DFT results

monoclinic SnCdSeTe (space group P2$_1$/m, No. 11)
functional: rev-vdW-DF2
mean bond length between the Cd site and its 3 nearest neighbours: 2.750 Å

trigonal MoVGaC (space group P$\bar{3}$m1, No. 164)
functional: PET-OMat-S (machine-learned potential)
remark: without LO-TO splitting
highest phonon wavenumber at q = 0 (without LO–TO splitting): 664 cm⁻¹

hexagonal SrPtSb (space group P6$_3$/mmc, No. 194)
functional: SevenNet-0 (machine-learned potential)
atomic volume: 27.7 A^3/atom

Sn4GeTe5 (space group I4/mmm)
functional: DFT (PBEsol)
incompressibility: 48 GPa
experimental value: Sn0.8Ge0.2Te (alloy, Fm-3m): bulk modulus 36.89 GPa (diamond-anvil synchrotron X-ray diffraction at room temperature)